First-principles data

Task: estimate the r²SCAN+rVV10 result for Cs₈AuTl₆In₅ (R3̄c).
Answer: D_calc 5.96 g/cm^3, decomposition energy (negative if stable) -6 meV atom⁻¹ and E_coh per atom 2.15 eV/atom

Q: What does HSE06 give for LiZn₂ScS₄ (P3m1)?
A: The calculated Eg^dir is 2.65 eV.

Q: What does r²SCAN give for Rh2O3(II)-type Fe₂O₃(100) (Pbcn)?
A: The IP is 5.46 eV.
As measured, Fe2O3 (hematite (alpha, corundum type), R-3c) has an ionisation energy of 6.6 eV (film, photoelectron spectroscopy).

Task: estimate the derived from DFT (r²SCAN) result for Rb2AgO(NO3) (Pmm2).
Answer: energy gap Eg of the r²SCAN calculation used as input to G₀W₀ 0.49 eV

Task: estimate the r²SCAN result for Ba₂CuCoN₂ (P2₁/c).
Answer: ΔEf -0.52 eV/atom

Q: What does r²SCAN give for ScMn₄Si₂ (P4₂/mnm)?
A: The calculated bandgap energy is 0.00 eV.

Task: estimate the r²SCAN result for Sr₄CaSi₂ (P6₃/mmc).
Answer: maximum local magnetic moment 0.09 Bohr magnetons, magnetisation μ0M 0.00 T and spin polarization ratio at the Fermi energy (absolute value) 0.00 %

Task: estimate the r²SCAN result for Al₃C₂N (R3̄m).
Answer: D_calc 3.03 g/cm^3 and E_coh per atom 5.71 eV/atom